{"formula": "TiCu", "sg": "P-6m2", "xc": "rSCAN", "theoretical band gap [eV]": 0.00}
{"formula": "GaAlAs2", "sg": "P3m1", "xc": "DFT-LDA", "elastic Debye temperature [K]": 353.8}
{"formula": "Bi2RuVO6", "sg": "P4/mmm", "xc": "vdW-DF-C09", "net moment [μB/atom]": 0.06}
{"formula": "rhombohedral germanium monotelluride", "case": "-1.5% (11-20) biaxial strain", "experimental value": "unstrained GeTe (Fm-3m): volume 26.81 Å³/atom (diffraction)", "xc": "SevenNet-0 (machine-learned potential)", "volume [Å³/atom]": 27.8}
{"formula": "Rb2Ni3S4", "sg": "Fmmm", "case": "-0.75% [010] uniaxial strain", "xc": "vdW-DF-cx", "mean electron mass [m_e]": 1.13}
{"formula": "Ge2VSbTe5", "sg": "P3m1", "case": "-0.8% (0001) biaxial strain", "xc": "rev-vdW-DF2", "volume [Å³/atom]": 27.5}
{"formula": "Sc5BN6", "sg": "P3m1", "xc": "GGA-PBEsol", "volume [Å³/atom]": 12.9}
{"formula": "B2 WMo", "sg": "Pm-3m", "xc": "r²SCAN", "elastic constant C44 [GPa]": 128.1, "Poisson's ratio (Hill average)": 0.291, "longitudinal speed of sound in a polycrystal [km/s]": 5.769, "transverse speed of sound in a polycrystal [km/s]": 3.131, "elastic Debye temperature [K]": 414.1}